Within an optimally tuned hybrid (PBE-based, with a spin-orbit correction), Ba2InO3F in P4/nmm, #129 is found to have a computed excess of the least direct gap over the band gap, by the optimally tuned hybrid of 0.75 eV.
Within r²SCAN, Sm3SbO3 in C2/m, #12 is found to have a formation energy of -3.1 eV per atom.
Within HSE, silicocarnotite-type Ca3Y2Si3O12 is found to have a computed band gap of 6.8 eV.
Cu2GeTeS2 in Imm2, #44 was studied in HSE, where its complexity factor of the holes in HSE06 equals 1.5, its hole mass in HSE06, in the lightest direction equals 0.21 mₑ, its hole mass in HSE06, in the heaviest direction equals 2.60 mₑ, its least vertical distance from the holes' band to the next, near its edge, in HSE06 equals 0.14 eV, its assured complexity factor of the holes in HSE06 equals 1.5 and its assured density-of-states mass of the holes in HSE06 equals 0.57 mₑ.
Within r2SCAN+rVV10, ZnSn(BO3)2 in R-3 is found to have a density of 5.25 g/cm³, an energy above competing phases of 6 meV/atom and a cohesive energy of 5.74 eV/atom.
The (0001) face of InSe (indium(II) selenide) in P-3m1, #164 was studied in r2SCAN+rVV10, where its ionization potential equals 5.8 eV.
The (001) surface of Bi2O2Se in I4/mmm was studied in band alignment (HSE06, as a correction to r2SCAN+rVV10) (remark: about 1.2 eV less on a face of like energy), where its barrier for holes from CdTe by HSE06 at the most stable face equals 0.08 eV.
Within r²SCAN, BaPd3Zn2 in P6/mmm, #191 is found to have a density of 8.57 g/cm³, an energy above competing phases of -57 meV/atom, a cohesive energy of 3.53 eV/atom and a states at Fermi level of 0.28 per eV per atom.
Within derived from HSE06, and from the study of doping limits (r2SCAN+rVV10, against HSE06's band edges), Mg2Cd3Se5 in Cmc21 is found to have a span between the two doping limits of 2.82 eV.
Bi7RhBr8 in P21/c, #14 was studied in r2SCAN+rVV10, where its density equals 7.06 g/cm³, its energy above competing phases equals 32 meV/atom and its cohesive energy equals 2.78 eV/atom.
ZrTa3B4 in Pmm2, #25 was studied in r²SCAN, where its shear modulus equals 201 GPa and its Young's modulus equals 480 GPa.
YBi15Nb16O64 in P1 was studied in r²SCAN, where its formation energy equals -2.4 eV per atom.
Within r2SCAN+rVV10, CrB-type YGe in Cmcm is found to have a density of 5.96 g/cm³, an energy above competing phases of -39 meV/atom, a cohesive energy of 5.21 eV/atom and a states at Fermi level of 0.44 per eV per atom.
Within r²SCAN, DyHfN2 in R-3m, #166 (remark: 4f levels left out) is found to have a computed band gap of 0.0 eV.
Within HSEsol, Ga16MoTe7Se32 in I4/m, #87 is found to have a formation energy of -0.5 eV per atom.
Cu16Cd8Sn7RuTe16S16 in Fmm2, #42 was studied in r2SCAN+rVV10, where its bulk modulus equals 62 GPa.
Ba8V7O22 (001) in C2/m, #12 was studied in r2SCAN+U+rVV10, where its ionization potential equals 1.7 eV.
Within r2SCAN+rVV10, Ni2BiS in Pmma, #51 is found to have a density of 8.48 g/cm³, an energy above competing phases of 48 meV/atom, a cohesive energy of 4.11 eV/atom and a states at Fermi level of 0.54 per eV per atom.
Bi3GaS6 in Cmc21, #36 was studied in r2SCAN+rVV10, where its net magnetic moment equals 0.0 μB per atom.
Within r²SCAN, BaTi2As2O in P4/mmm, #123 is found to have a net magnetic moment of 0.0 μB per atom.
Within r²SCAN, the (100) surface of FeGe in C2/m is found to have a surface energy of 1.2 J/m².
Within r2SCAN+rVV10, ZnIn2GeN4 in Pc is found to have a volume of 13 Å³ per atom.
Within r²SCAN, ThMgAu2 (111) in Fm-3m, #225 is found to have a surface energy of 1.1 J/m².
As measured, NiSe (P63/mmc) has a volume of 15.55 Å³/atom (diffraction). hexagonal NiSe in P63/mmc was studied in r2SCAN+rVV10, where its volume equals 16 Å³ per atom.